First-principles data

TiW2NbO8(010) surface in #35 (3.4 Å slab) was studied in PBEsol+DMFT, where its largest lasting moment of a d shell in the paramagnet equals 1.427 μB and its largest instantaneous moment of a d shell equals 1.821 μB.
Sc4In3N7 in #44 was studied in r2SCANh, where its computed widest gap near the Fermi level equals 2.160 eV and its computed gap between filled and empty levels equals 2.160 eV.
Ti3Pd2Al2 in #166 was studied in SOGGA, where its density of states within about 0.4 eV of the Fermi level equals 0.926 states/eV per atom, its spin polarisation near the Fermi level equals 9.46 % and its largest spin moment on one atom equals 0.868 μB.
Within AM05, a neutral native palladium interstitial in Pd3S4 in #227 (56-atom supercell, S-rich conditions) (remark: doubtful: it includes the strain energy of another functional's geometry) is found to have a defect formation energy of 1.13 eV.
A substitutional phosphorus impurity at the tellurium site (site 2 of 3) in Ba2GaTe4 in #11 (1 of 16 replaced) was studied in r2SCAN meta-GGA (remark: doubtful: the k-mesh, or the interpolation on it, may be too coarse), where its density of states within about 0.4 eV of the Fermi level equals 0.367 states/eV per atom.
Within MS0, WNi3Zn2(101) surface in #123 (5.1 Å slab) is found to have a density of states within about 0.2 eV of the Fermi level of 0.761 states/eV per atom.
Pd7Au5 in #12 was studied in EAM (force field), where its lowest optical phonon at the zone centre (negative if imaginary) equals 43.41 cm⁻¹.
A substitutional titanium impurity at the scandium site (next to 10 Cu and 8 Ni) in Sc2Ni5Cu5 in #47 (1 of 4 replaced) was studied in MACE-MPA-0 (machine-learned potential), where its substitution energy equals 1.24 eV.
The (10-11) surface of BaCa2Mg2Sn2 in R-3m (4.3 Å film) was studied in HISS (remark: doubtful: it includes the strain energy of another functional's geometry), where its surface energy equals 0.77 J/m².
Within r2SCAN meta-GGA, the (100) surface of Ba2CrO3F in P4/nmm (9.8 Å film) is found to have a surface energy of 0.92 J/m².
BaPbZr2O6 in #44 was studied in DFT (PBEsol), where its volume equals 14.5 Å³ per atom.
La2NiAu2(001) surface in #12 (10.5 Å slab) was studied in HSE06 hybrid DFT, where its computed band gap equals 0.00 eV.
Within r2SCAN meta-GGA, a neutral vacant hydrogen site in perovskite LiNiH3 (40-atom host supercell) is found to have a mean outward shift of the defect site's first shell of neighbours of -0.026 Å and a largest shift of a host atom of 0.087 Å.
An ultrathin sheet of ZrV2SnSe8 in #5 (2-layer) was studied in vdW-DF-cx, where its work function equals 5.55 eV.
Within SevenNet-l3i5 (machine-learned potential), a substitutional tungsten impurity at the titanium site (next to 5 C and 1 N) in TiNbCN in #12 (1 of 12 replaced) is found to have a substitution energy of 2.57 eV.
Within DFT (PBEsol), LaCmCl6 in #174 is found to have a bulk modulus of 39 GPa.
Within HSE06 hybrid DFT, a substitutional nitrogen impurity at the sulfur site (next to 2 Mo and 1 Ta) in a sheet of TaMoS2Se2 (1 of 12 replaced) is found to have a density of states within about 0.4 eV of the Fermi level of 0.230 states/eV per atom.
Within N12, a neutral vacant gold site (next to 10 Au and 2 Cu) in Au5Cu in #189 (36-atom supercell, Cu-rich conditions) (remark: doubtful: it includes the strain energy of another functional's geometry) is found to have a defect formation energy of 0.89 eV.
Experiment gives bulk InSe (P63/mmc) a band gap of 1.34 eV (12 K, photoluminescence). An ultrathin sheet of β-indium monoselenide (2-layer) was studied in HSE06@PBE, where its computed smallest direct gap equals 1.763 eV.
TiRh2Au6 in #71 was studied in DFT (PBEsol), where its volume equals 15.9 Å³ per atom.
Neutral oxygen in an interstitial position in Y2Pt8P in #8 (relative to the pure elements, supercell of 33 atoms) was studied in HSE06 hybrid DFT (remark: doubtful: it includes the strain energy of another functional's geometry), where its defect formation energy equals -1.12 eV.
A neutral vacant copper site (next to 3 Al and 9 Cu) in NiCu2Al in #8 (36-atom host supercell) was studied in BEEF-vdW, where its density of states within about 0.4 eV of the Fermi level equals 0.516 states/eV per atom.
Au3In4 in I-43d was studied in rMS-RPBEl (remark: doubtful), where its density of states within about 0.4 eV of the Fermi level equals 0.292 states/eV per atom.
Within r2SCAN meta-GGA, lead metastannate(11-20) surface in #167 (8.7 Å slab) is found to have a surface energy of 1.22 J/m².
Within PET-MAD-S 1.6 (machine-learned potential), a neutral phosphorus-on-arsenic antisite (site 4 of 4) in InGa6P3As4 in #1 (relative to the pure elements, supercell of 28 atoms) is found to have a defect formation energy of -0.12 eV.
Within PET-OMat-S (machine-learned potential), Hf2ZrNbN3 in R3m (remark: doubtful: the cell is unstable against strain in DFT) is found to have a shear modulus (Hill average) of 86.75 GPa, a Young's modulus (Hill average) of 227.9 GPa, an elastic constant C11 of 350.5 GPa, an elastic constant C12 of 127.2 GPa, an elastic constant C13 of 131.9 GPa and an elastic constant C33 of 353.7 GPa.
gadolinium diboride in #191 was studied in HSE06 hybrid DFT, where its net moment equals 2.49 μB per atom.
Within OFR2, Ti2WCu4Al(100) surface in #11 (11.6 Å slab) is found to have a work function of 3.38 eV.
Within DFT (PBEsol), InGaNAs(110) surface in #26 (13.2 Å slab) is found to have a surface energy of 0.66 J/m².
Within rVV10, a neutral vacant germanium site (next to 3 Te) in Ge2Bi2STe4 in #160 (36-atom host supercell) (remark: doubtful) is found to have a net spin moment of the cell of 0.428 μB and a largest spin moment on one atom of 0.107 μB.
Within r2SCAN+SOC, Pt2AgAuGa4 in #6 is found to have a density of states within about 0.4 eV of the Fermi level of 0.257 states/eV per atom.
Measurements on Zn3N2 (cubic anti-bixbyite, Ia-3) find a band gap of 1.2 eV (film, optical transmittance and reflectance). A substitutional arsenic impurity at the nitrogen site (site 2 of 2) in anti-bixbyite zinc nitride (1 of 16 replaced) was studied in HSE06 hybrid DFT, where its computed widest gap near the Fermi level equals 0.637 eV and its computed gap between filled and empty levels equals 0.637 eV.